DFT results

Calculations on Ir3Li (P4/mmm) (with the lattice vectors of Ir3Zn) with GGA-PBEsol yield a mean Fermi velocity of 4.744 10⁵ m/s, a Drude plasma energy (mean over directions) of 6.383 eV, a Drude plasma energy (in the basal plane) of 6.859 eV, a Drude plasma energy (along c) of 5.305 eV, a resistivity times mean free path, ρλ (mean over directions) of 7.036 10⁻¹⁶ Ω m² and a resistivity times mean free path, ρλ (in the basal plane) of 6.326 10⁻¹⁶ Ω m². With PET-OMat-S (machine-learned potential), we obtain for L12 TiPt3 (-2% [111] uniaxial strain) (remark: without LO-TO splitting) a highest zone-center phonon frequency of 179 cm⁻¹. With PET-OMat-S (machine-learned potential), we obtain for Pt5AlGe (P4/mmm) a bulk modulus of 193 GPa. Calculations on HfSe2 (Pbca) with MACE-MPA-0 (machine-learned potential) yield a formation energy of -1.14 eV per atom. Calculations on PoO2 (Fm-3m) (+3% biaxial strain in the (001) plane, other dimensions held) with HSE yield a calculated band gap of 2.31 eV. With r²SCAN, we obtain for CaScAs (P4/nmm) a resistivity times mean free path, ρλ (along c) of 47.40 10⁻¹⁶ Ω m². Calculations on MgPb3SeTe3 (R3m) with r²SCAN yield a volume of 40.2 Å³ per atom. Calculations on InGaAl2N4 (Amm2) with r²SCAN yield a shear modulus (Hill average) of 98.33 GPa, a Young's modulus (Hill average) of 250.7 GPa, a Poisson's ratio (Hill average) of 0.275, a Vickers hardness (empirical estimate) of 14.85 GPa and a longitudinal speed of sound in a polycrystal of 7.844 km/s. With r²SCAN, we obtain for Ac4N2Se3 (C2/m) a hole mass (harmonic mean over directions) of 1.611 m_e, a shear modulus (Hill average) of 19.84 GPa, a Young's modulus (Hill average) of 50.42 GPa, a Poisson's ratio (Hill average) of 0.271 and a longitudinal speed of sound in a polycrystal of 2.943 km/s. With GGA-PBEsol, we obtain for VMn3In2C2 (P3m1) a volume of 12.4 Å³ per atom. With GGA-PBEsol, we obtain for Ac4SeS3Br4 (I-42m) a mean electronic relative permittivity of 5.122, a long-wavelength refractive index (mean over directions) of 2.263 and a birefringence (extraordinary less ordinary index) of -0.105. With optB88-vdW, we obtain for HfTiAu (P4/nmm) (remark: doubtful: it includes the strain energy of another functional's geometry) a formation energy of -0.42 eV per atom. With HSE, we obtain for CsKAgSb (P21/m) (-3.6% (001) biaxial strain, out-of-plane dimension fixed) a mean distance to the nearest neighbour of 3.166 Å, a shortest distance from Cs to its first shell of neighbours of 3.730 Å and a longest distance from Cs to its first shell of neighbours of 4.118 Å. With PBEsol+DMFT, we obtain for MnIn2 (P4/mmm) a largest lasting moment of a d shell in the paramagnet of 3.099 μB and a largest instantaneous moment of a d shell of 3.348 μB. As measured, GeO2 (rutile, P42/mnm) has a band gap of 4.6 eV. Calculations on ideal beta-cristobalite GeO2 (Fd-3m) with evGW0@r2SCAN yield a calculated band gap of 7.11 eV. With r²SCAN, we obtain for La6Cu2SiGeSe14 (P3) (-1.2% uniaxial strain along [1-100]) a lowest optical phonon at the zone centre (negative if imaginary) of 42.16 cm⁻¹. With DFT-LDA, we obtain for In3Ga3As2Bi4 (Pmm2) (on the lattice of In3Ga3As2Sb4) a density of states within about 0.4 eV of the Fermi level of 0.119 states/eV per atom. Calculations on BeZn5Se6 (P3m1) with GGA-PBEsol yield a hole mass (harmonic mean over directions) of 0.304 m_e, a shear modulus (Hill average) of 30.07 GPa, a Young's modulus (Hill average) of 78.40 GPa, an elastic constant C11 of 107.0 GPa and an elastic constant C12 of 49.05 GPa. Calculations on BaTiP2S8 (P-3) ((0001) biaxial strain, ε = +1.5%) with r²SCAN (remark: doubtful) yield a static dielectric constant of 26.7. Calculations on PtAu4 (I4/m) ((100) biaxial strain, ε = -0.75%) with GGA-PBEsol yield a volume of 16.5 Å³ per atom. Calculations on Sc2HfTe4 (Cmmm) (+1% biaxial strain in the (001) plane) with r²SCAN yield a volume of 28.5 Å³ per atom. With DFT-LDA, we obtain for Au2AgCuIn2 (C2) a density of states within about 0.2 eV of the Fermi level of 0.255 states/eV per atom. With SOGGA, we obtain for Pt2AgZn (P4/mmm) (under an applied pressure of 6 GPa) (remark: doubtful) a mean Fermi velocity of 9.348 10⁵ m/s. In the lab, InN (P63mc) shows a volume of 15.39 Å³/atom (diffraction). Calculations on InN (P-6m2) with GGA-PBEsol yield a volume of 13.0 Å³ per atom.